Calculated properties

## Ti2CoAl5 in P4/mmm, at 3 GPa
LDA+SOC results
total magnetic moment per atom: 0.04 μB/atom

## SrPbBi4O8 in Cm
rev-vdW-DF2 results
formation energy from the elements: -1.59 eV/atom

## CsRbIrCl4Br2 in I-4m2, +1.2% biaxial strain in the (001) plane
PBEsol results
remark: doubtful: the average over energy may be far from the value at the Fermi level itself, and can even change the other way
electronic DOS in a window of about ±0.2 eV centered on the Fermi energy: 0.792 states/eV per atom

## PbMnWO6 in P312, on the lattice of BaMnWO6
DSH results
computed E_gap: 2.59 eV

## MgTaCo4Ga2 in P4/mmm
LAK results
total magnetic moment per atom: 0.24 μB/atom

## NaUO4 in R-3m, +1.2% biaxial strain in the (0001) plane
HSE12s results
V/N: 13.3 Å³ per atom
lab value: unstrained NaUO4 (R-3m): volume 13.28 Å³/atom (diffraction)

## CaHgPH in P63mc
WC results
hole effective mass (harmonic mean over directions): 0.373 m₀

## YScZr6Cu4 in I4mm
MACE-MPA-0 (machine-learned potential) results
V/N: 20.2 Å³ per atom

## OsCuC5N6O in I4mm
r²SCAN results
ρ: 2.313 g/cm^3
mean NN distance: 1.261 Å
lattice parameter along the a axis: 7.285 Å
cell length c: 11.20 Å
average Os-site bond length (first coordination sphere): 1.784 Å

## FrTlMnF5 in Pmmm
r²SCAN+rVV10 results
largest on-site spin moment: 3.403 μ_B

## AuHg2InS4 in Cm
PBEsol results
V/N: 24.6 Å³ per atom

## LaNa3S3 in R-3
r²SCANh results
computed E_gap: 4.25 eV

## NbNiSi in P4/nmm
SevenNet-0 (machine-learned potential) results
V/N: 13.8 Å³ per atom

## ordered Al0.5Ga0.5Te in P4/nmm, -0.5% biaxial strain in the (001) plane
r²SCAN results
lattice parameter along the a axis: 4.120 Å
cell length c: 11.74 Å
ρ: 5.864 g/cm^3
mean NN distance: 2.883 Å
shortest Al–neighbor distance in the first coordination shell: 2.852 Å
longest Al bond length in the first coordination shell: 2.921 Å

## Pb2Si2CGe3 in Cmm2
PBEsol results
V/N: 22.6 Å³ per atom

## LaPdZn2Si in Imm2
PBEsol results
electronic DOS in a window of about ±0.2 eV centered on the Fermi energy: 0.519 states/eV per atom